First-principles data

BaPd(IO3)4 (P1)
functional: rVV10
cell parameter a: 5.749 Å
b-axis lattice constant: 7.364 Å
unit cell dimension c: 8.118 Å
interaxial angle alpha: 105.54 degrees
unit-cell angle β: 94.07 degrees
γ: 112.57 degrees

tetragonal spinel trimanganese tetraoxide
functional: optB88-vdW
isotropic shear modulus: 42.8 GPa
orientation-averaged Young's modulus: 116 GPa
ν (polycrystalline): 0.352
second-order elastic constant C11: 242 GPa
second-order elastic constant C12: 92.8 GPa
second-order elastic constant C13: 97.3 GPa

monoclinic nickel tungstate
functional: AM05
remark: in its own antiferromagnetic order
magnetic moment: 0.00 μB per atom

carbon (Fd-3m)
functional: rVV10
cell volume per atom: 5.7 Å³/atom
observed: volume = 5.67 Å³/atom (303 K, diffraction)

ZrPt (Cmcm)
functional: MS2
formation energy per atom: -1.12 eV/atom
observed: formation enthalpy = -190 kJ/mol

neodymium hexaboride (Pm-3m)
functional: r2SCAN meta-GGA
bulk modulus B_0: 182 GPa
observed: bulk modulus = 205 GPa (200 K, from elastic constants)

hexagonal perovskite Ba5Ta4O15
functional: vdW-DF-cx
cell parameter a: 5.775 Å
unit cell dimension c: 11.767 Å
observed: a = 5.79, c = 11.802 Å (powder XRD)

L21-Ni2TiAl
functional: BEEF-vdW
spin magnetic moment μ_S on the nickel atom: 0.00 μB

Bi2CdS4 (C2/m)
functional: OFR2
formation energy per atom: -0.50 eV/atom

Pd3Pb (Pm-3m)
functional: HSE06 hybrid DFT
cell volume per atom: 16.9 Å³/atom
observed: volume = 16.16 Å³/atom (diffraction)

thorium oxyselenide (P4/nmm)
functional: BEEF-vdW
cell parameter a: 4.054 Å
unit cell dimension c: 7.153 Å
observed: a = 4.038, c = 7.03 Å (PbFCl type)

berndtite (tin disulfide) (P-3m1), after r2SCAN+rVV10 structural relaxation
functional: G0W0@HSE06
calculated direct band gap: 3.18 eV
observed: smallest direct gap = 2.88 eV (CdI2 type (C6), direct transition, optical absorption)